SrHgSnS4 (Ama2): calculated and measured properties

Band gap
- calculated, r2SCAN+rVV10: 2.11 eV
- calculated, HSE06: 2.70 eV
- experiment: 2.72 eV (powder)